We ran TASK on orthorhombic Pb2CaTe3 (space group Immm) and found that its hole effective mass (harmonic mean over directions) is 0.208 m_0.
When Zn8S5Se2Te (space group P3m1) (+0.75% biaxial strain in the (0001) plane) is calculated with r2SCAN meta-GGA, the median photon energy hν for optical transitions is 6.148 eV, the ΔE vs. the undeformed cell is 0.937 meV atom⁻¹ and the ⟨σ_∥⟩ (tension positive) is 1.034 GPa.
We ran RPA@PBEsol on tetragonal Mn2WGe (space group P4/mmm) (remark: doubtful: it includes the strain energy of another functional's geometry) and found that its formation energy is -0.02 eV/atom.
We ran HSEsol on orthorhombic AlAsO4 (space group C222_1) (-2% biaxial strain in the (001) plane) and found that its computed min. direct gap is 6.155 eV.
When trigonal Tm2O2Se (space group P-3m1) is calculated with HSEsol (remark: doubtful), the computed band-gap energy is 2.04 eV.
We ran DFT (PBEsol) on orthorhombic SnSc2MgN4 (space group Pmm2) and found that its polycrystalline transverse sound velocity is 3.827 km s⁻¹ and its Debye temperature from elastic constants is 539.5 K.
When Mn2Fe3Co2Pt (space group C2/m) (+2.4% uniaxial strain along [001]) is calculated with DFT (PBEsol), the maximum distance from Mn to its first-shell neighbors is 2.503 Å and the average transverse strain is -0.871 %.
We ran WC on monoclinic GaIn5N2As4 (space group Cm) (-1% biaxial strain in the (010) plane) and found that its computed band-gap energy is 0.00 eV.
When orthorhombic Pd5Co (space group Amm2) is calculated with DFT (PBEsol), the electronic density of states near the Fermi level (within about 0.2 eV) is 1.400 states/eV per atom, the degree of spin polarisation around E_F is -63.84 % and the maximum local spin moment is 2.185 μB.
We ran HSE06 hybrid DFT on In2S3 (space group R-3c) (-1% uniaxial strain along [11-20]) and found that its volume is 22.1 Å^3/atom. In the lab, unstrained In2S3 (R-3c) shows a volume of 21.83 Å³/atom (diffraction).
When tetragonal SnUO4 (space group I4_1/amd) is calculated with DFT (PBEsol), the frequency of the lowest Γ-point optical mode (negative values denote imaginary frequencies) is -87.27 cm⁻¹.
When fluorite-type In2Au (+1.5% biaxial strain in the (110) plane) is calculated with TM, the electronic density of states near the Fermi level (within about 0.2 eV) is 0.342 states/eV per atom, the average band velocity magnitude at E_F is 11.60 10⁵ m/s, the ΔE vs. the undeformed cell is 2.606 meV atom⁻¹ and the ⟨σ_∥⟩ (tension positive) is 1.422 GPa.
When tetragonal AlCuS2 (space group P4_2/m) (on the lattice of CuAlSe2) is calculated with r2SCAN meta-GGA, the conduction-band effective mass is 0.83 m_0. Experiment gives unstrained AlCuS2 (I-42d) an electron mass of 0.12 m_e (single crystal, exciton reflectivity analysis).
We ran DFT (PBEsol) on monoclinic In2Sc2P3F3 (space group C2) (+1.5% uniaxial strain along [010]) and found that its conduction-band effective mass is 0.22 m_0.
We ran HISS on monoclinic Ag2Mn3Rh (space group Pm) and found that its magnetic moment per atom is 0.73 μB per atom.
When hexagonal BaHSeI (space group P6_3mc) is calculated with r2SCAN meta-GGA, the bulk modulus is 17 GPa.